Relaxed structures from a DFT study of AlAs (F-43m) with Ge on 6.25% of the As sites (1.4×10²¹ cm⁻³); periodic array of neutral dopants, at the undoped r2SCAN lattice

They can include metastable forms, forms that only their symmetry keeps from distorting, and reference structures, such as a clean host or a free molecule. Many lattices were held, and may come from another functional.

A doped cell (Al16GeAs15), relaxed in r2SCAN on the undoped crystal's lattice:
{"group": "I-43m", "cell": {"a": 11.357}, "sites": [["Al", "8c", 0.1243, 0.1243, 0.8757], ["Al", "24g", 0.1246, 0.1246, 0.3746], ["As", "6b", 0, 0, 0.5], ["As", "24g", 0.0002, 0.2505, 0.7495], ["Ge", "2a", 0, 0, 0]]}
